We ran PBE on FeCu2PdN [P4/mmm] and found that its volume per atom is 11.7 Å³/atom.

We ran PBEsol on HfSiO4 [I41md] and found that its volume per atom is 10.1 Å³/atom. In the lab, HfSiO4 (I41/amd) shows a volume of 10.73 Å³/atom (diffraction).

When Ti4TaNb2Al9 [Pmmm] is calculated with LDA, the volume per atom is 15.6 Å³/atom.

We ran PW91 on CdHgSeTe [R3m] and found that its volume per atom is 33.3 Å³/atom.

When PbCdSSe [P3m1] is calculated with PBE, the volume per atom is 25.6 Å³/atom.

We ran PET-OMat-S+D3(BJ) (machine-learned potential) on 3R-MoS2 [R3m] and found that its volume per atom is 17.5 Å³/atom. Measurements on MoS2 (R3m) find a volume of 17.61 Å³/atom (diffraction).

We ran EAM (force field) on Ta2W2Mo [I4mm] and found that its volume per atom is 16.6 Å³/atom.

When Fe2TaVO8 [Amm2] is calculated with PET-OMat-S (machine-learned potential), the volume per atom is 13.0 Å³/atom.

We ran PBE+D3(BJ) on Hg2SiO4 [Fddd] and found that its volume per atom is 14.6 Å³/atom.

We ran SevenNet-l3i5 (machine-learned potential) on Ru2Rh3NiAl6 [Pmmm] and found that its volume per atom is 13.3 Å³/atom.

When Sr2HfO4 [Pbam] is calculated with PBE, the volume per atom is 15.2 Å³/atom.

We ran MEAM (force field) on MnCoFe5Ni [P4/mmm] and found that its volume per atom is 11.7 Å³/atom.

We ran EAM (force field) on CoPt2Ni3 [C2/m] and found that its volume per atom is 11.9 Å³/atom.

When ordered Sn0.25Si0.125Ge0.625 [Cm] is calculated with LDA, the volume per atom is 24.2 Å³/atom.

When fergusonite YNbO4 [C2/c] is calculated with SevenNet-l3i5 (machine-learned potential), the volume per atom is 12.8 Å³/atom. Measurements on it find a volume of 12.22 Å³/atom (diffraction).

When ordered W0.75Mo0.25Te1.75Se0.25 [Pm] is calculated with PBE+D3(BJ), the volume per atom is 23.8 Å³/atom.

When ordered CuGa0.5Al0.5O2 [P-3m1] is calculated with PBEsol, the volume per atom is 10.4 Å³/atom.

When LiS [P63/mmc] is calculated with PET-OMat-S (machine-learned potential), the volume per atom is 16.4 Å³/atom.

When AlAs is calculated with PBEsol, the volume per atom is 22.9 Å³/atom. In the lab, it shows a volume of 22.67 Å³/atom (diffraction).

When CsCl-type LiHg is calculated with MACE-MPA-0 (machine-learned potential), the volume per atom is 18.5 Å³/atom. Experiment gives it a volume of 17.76 Å³/atom (diffraction).

When TiGeSi [C2/c] is calculated with PBE, the volume per atom is 15.1 Å³/atom.

When TaVTeSe7 [P1] is calculated with PBE, the volume per atom is 23.3 Å³/atom.

When InGa5P3Sb2As [Pm] is calculated with PW91, the volume per atom is 25.2 Å³/atom.

When ordered Zr0.5Ti0.5O2 [Pmma] is calculated with SevenNet-l3i5+D3(BJ) (machine-learned potential), the volume per atom is 13.1 Å³/atom.